| Crystal | Space group | Case | experiment | Functional | Theoretical minimum vertical band gap [eV] |
|---|---|---|---|---|---|
| ZnHgBr4 | - | 2D form, strained +3.6% along both in-plane axes | - | GGA-PBEsol | 2.120 |
| LiLu4AlSe8 | F-43m, #216 | +2.4% biaxial strain in (110), no Poisson relaxation | - | HSE06@PBE | 1.413 |
| Sn2Si3Ge5 | I-4m2 | - | - | SCAN | 0.285 |
| ZrTiS3Se | P3m1, #156 | shear strain of +5.4% between the [1-100] and [0001] directions | - | r2SCAN+D3(BJ) | 0.456 |
| anatase-type SnO2 | I41/amd, #141 | ε_[001] = +2%, uniaxial | unstrained SnO2 (rutile, P42/mnm): band gap 3.6 eV (direct, low temperature) | PBE0@PBE | 4.565 |
| Ge5Si3 | P3m1 | - | - | GW (G0W0@PBEsol) | 0.856 |
| WMoS3Se | P3m1 | +1.6% biaxial strain in the (0001) plane | - | LDA | 1.021 |
| hafnon (HfSiO4) | - | - | - | PW91 | 5.547 |
| TaVNb2O10 | P1, #1 | - | - | GGA-PBE | 1.621 |
| Si2CO6 | C222 | - | - | r2SCANh | 7.678 |
| WMoS4 | - | sheet | - | GGA-PBE | 1.805 |
| wurtzite GaN | - | +1.5% biaxial strain in (0001), no Poisson relaxation | unstrained GaN (wurtzite, P63mc): band gap 3.4 eV (optical) | HSE06@PBE | 2.963 |